RbSc(SeO3)2 (P63mc): theory against experiment

Lattice constant a. Calculations give 5.619 Å with MS2, 5.609 Å with HSE06, 5.568 Å with LDA, 5.622 Å with r²SCAN, 5.76 Å with vdW-DF2, 5.646 Å with vdW-DF-cx, 5.615 Å with r²SCAN+rVV10, 5.673 Å with PBE, 5.616 Å with PBEsol, 5.61 Å with PBE0, 5.7 Å with rVV10, 5.571 Å with HSEsol, 5.714 Å with revPBE and 5.652 Å with vdW-DF3-opt2. In the lab it is 5.593 Å (298 K, diffraction).